Simulation summary

revPBE+D3(BJ) run on bismuth tellurochloride (P63mc), +2% biaxial strain in the (0001) plane, other dimensions held (remark: without LO-TO splitting) finished: highest optical phonon frequency at Γ = 194 cm^-1
MACE-MPA-0 (machine-learned potential) run on SnGeO4 (F-43m) (remark: without LO-TO splitting) finished: highest optical phonon frequency at Γ = 920 cm^-1
MACE-MPA-0 (machine-learned potential) run on CuCr4AlTe8 (F-43m) (remark: without LO-TO splitting) finished: highest optical phonon frequency at Γ = 263 cm^-1
PBE run on Ge2SSe (R-3m), at 6 GPa (remark: without LO-TO splitting) finished: highest optical phonon frequency at Γ = 213 cm^-1
PBEsol run on Mg2CdZnO4 (Pm), +2% biaxial strain in the (001) plane, other dimensions held (remark: without LO-TO splitting) finished: highest optical phonon frequency at Γ = 546 cm^-1
PBE+D3(BJ) run on α-tin monoxide (P4/nmm), -1.5% biaxial strain in the (001) plane (remark: without LO-TO splitting) finished: highest optical phonon frequency at Γ = 476 cm^-1
PET-MAD-S 1.6 (machine-learned potential) run on HfTa2NbC4 (I4/mmm) (remark: without LO-TO splitting) finished: highest optical phonon frequency at Γ = 654 cm^-1
rigid-ion Morse (force field) run on MgZnO2 (P3m1), +2% biaxial strain in the (0001) plane (remark: without LO-TO splitting) finished: highest optical phonon frequency at Γ = 623 cm^-1
r2SCAN run on hexagonal cadmium selenide (remark: without LO-TO splitting) finished: highest optical phonon frequency at Γ = 184 cm^-1
PBEsol run on BaSr2O3 (P-3m1), -3% uniaxial strain along [0001], other dimensions held (remark: without LO-TO splitting) finished: highest optical phonon frequency at Γ = 433 cm^-1
GFN1-xTB (tight binding) run on SiGe (Ama2), -1.6% uniaxial strain along [100] (remark: without LO-TO splitting) finished: highest optical phonon frequency at Γ = 441 cm^-1 [observed: Si0.5Ge0.5 (diamond-type random alloy, Fd-3m): highest zone-centre phonon = 490 cm⁻¹ (film, 300 K, Raman scattering)]
PBEsol run on YInGa2O6 (P-3m1) (remark: without LO-TO splitting) finished: highest optical phonon frequency at Γ = 677 cm^-1
PET-OMat-S (machine-learned potential) run on AgNaSe (Pnma) (remark: without LO-TO splitting) finished: highest optical phonon frequency at Γ = 174 cm^-1
PET-MAD-S 1.6 (machine-learned potential) run on B12PbSn (P4/mmm) (remark: without LO-TO splitting) finished: highest optical phonon frequency at Γ = 1274 cm^-1
PET-MAD-S 1.6 (machine-learned potential) run on Cu2ZnSnSe4 (I-42m), +1.5% biaxial strain in the (100) plane, other dimensions held (remark: without LO-TO splitting) finished: highest optical phonon frequency at Γ = 208 cm^-1 [observed: unstrained Cu2ZnSnSe4 (I-4): highest zone-centre phonon = 236 cm⁻¹ (powder, Raman)]
PBEsol run on rock-salt silicon carbide, +1.2% uniaxial strain along [111] (remark: without LO-TO splitting) finished: highest optical phonon frequency at Γ = 428 cm^-1 [observed: unstrained SiC (3-layer polytype, F-43m): highest zone-centre phonon = 795 cm⁻¹ (Raman)]
SevenNet-0 (machine-learned potential) run on PdNiGeSi (P4mm) (remark: without LO-TO splitting) finished: highest optical phonon frequency at Γ = 278 cm^-1
MACE-MPA-0 (machine-learned potential) run on PbGe2SiS5 (Cm) (remark: without LO-TO splitting) finished: highest optical phonon frequency at Γ = 379 cm^-1
r2SCAN run on cubic potassium hexafluorosilicate (Fm-3m), +1% biaxial strain in the (001) plane (remark: without LO-TO splitting) finished: highest optical phonon frequency at Γ = 738 cm^-1 [observed: unstrained K2SiF6 (cubic, Fm-3m): highest zone-centre phonon = 722 cm⁻¹ (powder, infrared and INS)]
EAM (force field) run on CoAl3 (Pm-3m), -2.4% uniaxial strain along [111] (remark: without LO-TO splitting) finished: highest optical phonon frequency at Γ = 396 cm^-1
PBEsol run on WSSe, two-dimensional crystal, +2% biaxial strain in its plane (remark: without LO-TO splitting) finished: highest optical phonon frequency at Γ = 411 cm^-1
MACE-MPA-0 (machine-learned potential) run on Ir8GeSi7 (R3) (remark: without LO-TO splitting) finished: highest optical phonon frequency at Γ = 391 cm^-1
optB88-vdW run on PbSrF4 (R-3m), on the lattice of BaSrF4 (remark: without LO-TO splitting) finished: highest optical phonon frequency at Γ = 289 cm^-1
SevenNet-0 (machine-learned potential) run on Mo5B6 (Cmmm) (remark: without LO-TO splitting) finished: highest optical phonon frequency at Γ = 726 cm^-1